Computed values

We ran PBEsol on PdAuSn6Bi2 (space group P2) (-2.4% biaxial strain in the (100) plane) and found that its lattice parameter along the a axis is 6.638 angstrom, its cell length b is 6.401 angstrom, its cell length c is 6.514 angstrom, its crystallographic density Dx is 9.615 g cm⁻³, its mean distance to the closest neighbouring atom is 2.810 angstrom and its minimum first-shell distance around Pd is 2.729 angstrom. We ran MACE-MPA-0 (machine-learned potential) on ordered PbS0.5Se0.5 (space group P4/mmm, #123) (uniaxial strain ε = +1% along [001]) and found that its E_strained − E_unstrained is 0.864 meV atom⁻¹ and its uniaxial stress (tension positive) is 0.941 GPa. We ran mBJ on TaNbSe5 (space group Cm, #8) and found that its harmonic average of the effective mass of holes over crystal directions is 1.193 m0. We ran r2SCAN+D3(BJ) on CdSnAs2 (space group R-3m, #166) (remark: doubtful: it includes the strain energy of another functional's geometry) and found that its relative energy vs. the I-42d polymorph is 138.2 meV atom⁻¹. We ran MACE-MPA-0 (machine-learned potential) on MgSnN2 (space group R-3m, #166) and found that its enthalpy of formation is 0.37 eV/atom. We ran rev-vdW-DF2 on MoReTe4 (space group C2/m, #12) (uniaxial strain ε = +2.4% along [010]) (remark: doubtful) and found that its E_strained − E_unstrained is 3.044 meV atom⁻¹. We ran PBE on GaSc4Al2N7 (space group I4mm, #107) ((110)-plane biaxial strain: +0.75%) and found that its lattice strain Δd/d0 of the (110) planes is -0.509 %. We ran RPBE on CoPd (space group P-6m2, #187) (uniaxial strain ε = -2.4% along [11-20]) and found that its N(E) within ~0.2 eV of EF is 0.979 states/eV per atom, its average electron speed at the Fermi level is 3.439 10⁵ m/s, its spin polarization ratio near the Fermi energy is -72.70 % and its maximum spin magnetic moment on a single atom is 1.953 μB. As measured, unstrained CoPd (alloy, Fm-3m) has an ordered moment of 2 μB (for Co, neutron diffuse scattering). We ran PET-OMAD-S (machine-learned potential) on ordered In0.125Ga0.75Al0.125N (space group Cm, #8) and found that its atomic volume is 11.8 Å3/atom. When AuCu2Sn (space group Amm2, #38) ((001)-plane biaxial strain: -0.5%) is calculated with PBE, the N(E) within ~0.2 eV of EF is 0.289 states/eV per atom, the E_strained − E_unstrained is 0.209 meV atom⁻¹ and the average in-plane stress (tensile positive) is -0.263 GPa. When TiMoRu6 (space group P-6m2, #187) ((11-20)-plane biaxial strain: +0.8%) is calculated with PBEsol, the lattice strain Δd/d0 of the (11-20) planes is -0.742 %. We ran AM05 on orthorhombic CaCl2 (space group Pnnm, #58) ((100)-plane biaxial strain: -2%) and found that its theoretical lowest direct bandgap is 5.418 eV. Measurements on unstrained CaCl2 (Pnnm) find a band gap of 10.5 eV (single crystal, XPS and quantum yield).